How well do first-principles methods describe Nb3As (P42/n)?

Band gap. In the lab it is 0 eV (Ti3P type, a metal, no gap). Calculations give 0.00 eV with r2SCAN meta-GGA and 0.00 eV with r2SCAN+rVV10.

Volume. Experiment gives 17.22 Å³/atom (diffraction). Calculations give 17.36 Å³/atom with r2SCAN meta-GGA and 17.23 Å³/atom with r2SCAN+rVV10.